In the lab, B4C (R-3m) shows a longitudinal speed of sound of 13.3 km/s (ceramic, density 2.50 g/cm3, ultrasonic velocity), a transverse speed of sound of 8.74 km/s (ceramic, 298 K, hot-pressed, 97% purity, about 99% dense, unstressed, ultrasonic pulse-echo) and a Debye temperature of 1370 K (calorimetric). According to GGA-PBEsol, B<sub>4</sub>C (space group No. 8) has a v<sub>L</sub> of 14.1 km s⁻¹, a transverse sound speed c<sub>T</sub> of 8.77 km s⁻¹ and a Debye temperature θ<sub>D</sub> of 1485 K.

Experimentally, ErFeO3 (Pnma) has a = 5.582, b = 7.591, c = 5.263 Å (diffraction, on the paper's own axes). According to PBE+U, ErFeO<sub>3</sub> orthoferrite has an a of 5.621 Å, a cell parameter along the b axis of 7.682 Å and a lattice constant c of 5.277 Å.

At the r2SCAN+D4 level, scheelite CaWO<sub>4</sub> (remark: the highest polar mode's) shows a TO phonon frequency at Γ of 794 cm-1.

In the lab, BaWO4 (I41/a) shows a bulk modulus of 57 GPa. According to BLYP, tetragonal BaWO<sub>4</sub> has a bulk elastic modulus of 52 GPa.

Measurements on CrH (P63/mmc) find a bulk modulus of 248 GPa (298 K, DAC XRD compression). At the r²SCAN level, hexagonal CrH (space group P63/mmc) shows a bulk elastic modulus of 84 GPa.

Experimentally, ZrCl2 (phase not stated) has a formation enthalpy of -120 kcal/mol (single crystal, 298.15 K). According to BEEF-vdW, 3R-ZrCl2 (space group R3m) has a formation energy per atom of -1.76 eV/atom.

Experimentally, EuIrGe3 (I4mm) has a saturation moment per atom of 1.4 μB (single crystal, in a saturating field, high-field magnetization). At the r²SCAN level, EuIrGe<sub>3</sub> (space group No. 107) (remark: in its own antiferromagnetic order) shows a magnetic moment of 0.00 μB per atom.

Experimentally, TiBe12 (I4/mmm) has a = 7.35 Å (Mn12Th type). According to HSEsol, tetragonal TiBe<sub>12</sub> has an a of 7.291 Å and a lattice constant c of 4.112 Å.

In the lab, ZrV2 (Fd-3m) shows a Debye temperature of 230 K (from the room-temperature elastic constants, on a polycrystal). At the vdW-DF-cx level, C15 ZrV2 (space group Fd-3m) shows a v<sub>L</sub> of 5.02 km s⁻¹, a transverse sound speed c<sub>T</sub> of 1.40 km s⁻¹ and a Debye temperature θ<sub>D</sub> of 188 K.

At the HSEsol level, nine-layer rhombohedral BaRuO<sub>3</sub> (remark: the highest polar mode's) shows a TO phonon frequency at Γ of 731 cm-1.

According to HSEsol, KNb<sub>3</sub>O<sub>8</sub> (space group No. 63) (remark: the highest polar mode's) has a TO phonon frequency at Γ of 1033 cm-1.

When SnSe (Fm-3m) is measured, the volume is 27.27 Å³/atom (diffraction). At the SCAN level, α-SnSe (space group Pnma) shows a volume of 27.9 Å³ per atom.

When AgCl (Fm-3m) is measured, the smallest direct gap is 5.1 eV (roughly, at an unstated temperature, from the absorption edge). At the B3LYP level, chlorargyrite (AgCl) shows a calculated direct band gap of 4.51 eV.

At the PBE+U level, BaMnO<sub>3</sub> (space group No. 186) (remark: the highest of several in any direction) shows a longitudinal optical phonon frequency at the Γ point of 641 cm-1.

Measurements on BaZnF4 (Cmc21) find a volume of 14.83 Å³/atom (150 K, diffraction). At the r2SCAN0 level, BaZnF<sub>4</sub> (space group No. 36) shows a volume of 14.7 Å³ per atom.

Experiment gives Bi2S3 (Pnma) a = 11.316, b = 3.971, c = 11.178 Å (diffraction, on the paper's own axes). According to MS2, bismuthinite (Bi2S3) (space group Pnma) has an a of 11.430 Å, a cell parameter along the b axis of 3.974 Å and a lattice constant c of 11.097 Å.

According to vdW-DF-cx, Cs2AgVS4 (space group Fddd) has a calculated direct band gap of 1.58 eV.

At the PBE0 level, TbB4 (space group P4/mbm) shows a second-order elastic constant C<sub>33</sub> of 463 GPa, a second-order elastic constant C<sub>44</sub> of 114 GPa and a second-order elastic constant C<sub>66</sub> of 139 GPa.

In the lab, Mg2Sn (Fm-3m) shows a formation enthalpy of -18.3 kcal/mol (298 K). According to vdW-DF2, antifluorite Mg2Sn (space group Fm-3m) has a formation energy per atom of -0.20 eV/atom.

According to r2SCAN+D4, 1T-VSe<sub>2</sub> has a V spin magnetic moment m<sub>s</sub> of 1.24 Bohr magnetons.

Measurements on Rb3Sb2Br9 (P-3m1) find a volume of 37.89 Å³/atom (diffraction). According to MS2, Rb<sub>3</sub>Sb<sub>2</sub>Br<sub>9</sub> (space group No. 164) has a volume of 37.2 Å³ per atom.

At the vdW-DF2 level, Ta<sub>4</sub>AlC<sub>3</sub> (space group No. 194) shows a formation energy per atom of -0.45 eV/atom.

Measurements on CuCrO2 (R-3m) find a = 2.977, c = 17.111 Å (delafossite). At the HSE level, delafossite CuCrO<sub>2</sub> shows an a of 2.980 Å and a lattice constant c of 17.057 Å.

According to PBE+D3, phenakite (Be<sub>2</sub>SiO<sub>4</sub>) has an optical permittivity ε<sub>opt</sub> of 2.88.

As measured, CsAuBr3 (I4/mmm) has a = 7.759, c = 11.308 Å (tetragonal distorted perovskite, powder X-ray diffraction). At the r²SCAN level, tetragonal CsAuBr₃ perovskite shows a lattice constant c of 11.502 Å.

According to vdW-DF2, BaIn<sub>2</sub>O<sub>4</sub> (space group No. 14) has an a of 10.719 Å, a cell parameter along the b axis of 6.027 Å, a lattice constant c of 14.935 Å and a lattice parameter β of 109.93 deg.

Experiment gives Zn2In2S5 (R3m) a = 3.85, c = 46.27 Å (IIIa, 300 K). At the rev-vdW-DF2 level, Zn<sub>2</sub>In<sub>2</sub>S<sub>5</sub> (space group No. 160) shows an a of 3.887 Å and a lattice constant c of 45.843 Å.

In the lab, PdAl (phase not stated) shows a formation enthalpy of -39 kcal/mol (298 K). At the vdW-DF3-opt2 level, B2 PdAl (space group No. 221) shows a formation energy per atom of -0.88 eV/atom.

In experiments on Fe3Si (Fm-3m), the saturation moment per atom is 1.2 μB (saturation magnetization). According to RPBE, gupeiite (Fe<sub>3</sub>Si) has a magnetic moment of 1.29 μB per atom.

At the HSEsol level, blue vitriol (CuSO<sub>4</sub>·5H<sub>2</sub>O) shows a calculated direct band gap of 4.53 eV.

When Zn3P2S8 (P-4n2) is measured, the band gap is 3.12 eV (optical). According to PBE0, Zn3P2S8 (space group P-4n2) (on the r2SCAN structure) has a calculated direct band gap of 4.19 eV.

At the optB88-vdW level, InNbO<sub>4</sub> (space group No. 13) shows a second-order elastic constant C<sub>33</sub> of 271 GPa, a second-order elastic constant C<sub>44</sub> of 67.0 GPa and a second-order elastic constant C<sub>66</sub> of 56.0 GPa.